DFT results

At the r2SCAN+rVV10 level, Rb2Sn2S3 in I213 shows a net spin moment of 0.00 μ_B/atom.
In experiments on NaMnO2 (C2/m), the ordered moment is 2.92 μB (for Mn, neutron powder diffraction). At the r2SCAN+U+rVV10 level, NaMnO2 in P2_1/m shows a highest magnetic moment on any atom of 3.27 μ_B, a μ_0M_s of 0.00 T and an energy of the lowest non-ferromagnetic order relative to the ferromagnetic state of -61.4 meV per magnetic atom.
At the PBEsol, at the excited state's structure level, Lu4B2O9 in P2_1/c shows a Ce³⁺ 5d-to-CB energy separation ΔE of 0.85 eV.
At the GGA-PBEsol level, Eu2HF3 in Pmn2_1 shows an energy to promote an f electron to empty band states (Hubbard-I limit) of 2.6 eV.
At the r²SCAN level, KPO2F2 in P-4 shows a mass per unit volume of 2.55 g/cm^3, an E_hull (compound itself excluded from the hull) of 57 meV atom⁻¹ and a cohesive energy of 4.60 eV/atom.
At the r²SCAN level, BaAg2SnSe4 in I-42m shows a net spin moment of 0.00 μ_B/atom.
At the r²SCAN level, beta-PbO shows a shear modulus of 11.3 GPa and a Young's modulus E of 28 GPa.
According to HSE, RbSr(CO3)F in P-6m2 has a net spin moment of 0.00 μ_B/atom.
At the HSE level, Mn2TlAsTe in P4/nmm shows a computed E_g of 0.51 eV.
According to r²SCAN, NaIr3B2 in P6/mmm has a net spin moment of 0.00 μ_B/atom.
At the GGA-PBE level, La3Zn8 in Immm shows a net spin moment of 0.00 μ_B/atom.
At the HSE level, Hg2PCl2 in C2/m shows a computed E_g of 2.56 eV.
At the GGA-PBE level, CsGdCdTe3 in Cmcm shows a computed E_g of 0.90 eV.
At the GGA-PBE level, AlCrO3 in R3c shows a highest magnetic moment on any atom of 2.42 μ_B, a μ_0M_s of 0.75 T and an energy of the lowest non-ferromagnetic order relative to the ferromagnetic state of 11 meV per magnetic atom.
Experiment gives FeO(OH) (goethite, Pnma) a bulk modulus of 120 GPa (298 K, second-order Birch-Murnaghan fit, K' fixed at 4, diamond anvil cell XRD). At the r2SCAN+U level, FeO(OH) in Fdd2 shows a K_0 of 156 GPa.
According to r²SCAN, Cs2NaBiCl6 in Fm-3m has an E_f of -1.88 eV/atom.
At the r²SCAN level, Na6TiI8 in Fm-3m shows a mass per unit volume of 3.78 g/cm^3, an E_hull (compound itself excluded from the hull) of 10 meV atom⁻¹ and a cohesive energy of 2.78 eV/atom.
At the GGA-PBE level, GdAuSn in P6_3mc shows a highest magnetic moment on any atom of 6.96 μ_B, a μ_0M_s of 0.00 T, an abs((N_↑ − N_↓)/(N_↑ + N_↓)) at E_F of 0.0 % and an energy of the lowest non-ferromagnetic order relative to the ferromagnetic state of -1 meV per magnetic atom.
At the r2SCAN+D4 level, Te7SCl2 in Cm shows a volume per atom of 36.4 Å3/atom.
At the PBE against the same structure level, rock-salt SnS (compare: structure) shows a PBE energy relative to the lower-energy structure reported in the trial of 43 meV atom⁻¹.
At the HSE level, SrF2 in P4_2/mnm shows a computed minimum direct band gap of 8.40 eV.
According to r²SCAN, Pt3B2 in Pbcn has a mass per unit volume of 16.33 g/cm^3, a cohesive energy of 6.05 eV/atom and a density of states at the Fermi energy of 0.25 per eV per atom.
According to r²SCAN, LiBaAgS2 in P4_2/mmc has an E_f of -1.44 eV/atom.
At the r²SCAN level, Rb3MgPd2F9 in P4/mmm shows a volume per atom of 15.1 Å3/atom.
At the PBEsol, at 300 K with vibrations level, LiLuO2 in Pnma shows an atomic volume at 300 K with phonon contributions (PBEsol) of 11.70 Å3/atom.
According to r²SCAN, kyawthuite (BiSbO4) has a mass per unit volume of 8.32 g/cm^3, an E_hull (compound itself excluded from the hull) of -73 meV atom⁻¹ and a cohesive energy of 4.21 eV/atom.
At the r2SCAN+rVV10 level, Sr3BiO3Cl3 in Pnma shows a shear modulus of 18 GPa and a Young's modulus E of 47 GPa.
According to GGA-PBE, ZrNbC2 in R-3m has a mass per unit volume of 7.15 g/cm^3, an E_hull (compound itself excluded from the hull) of -10 meV atom⁻¹, a cohesive energy of 7.95 eV/atom and a density of states at the Fermi energy of 0.32 per eV per atom.
At the r²SCAN level, CaMn2Sb2 in I4_1md shows a net spin moment of 0.00 μ_B/atom.
At the r²SCAN level, Fe6NiAs in I4/mmm shows an E_f of -0.01 eV/atom.
According to r²SCAN, Mg2H(BH4)3 in R32 has a computed derivative of the smallest direct bandgap with respect to ln V of 1.38 eV.
At the r2SCAN+rVV10 level, CaBe2N2 in I4/mcm shows an E_f of -1.32 eV/atom.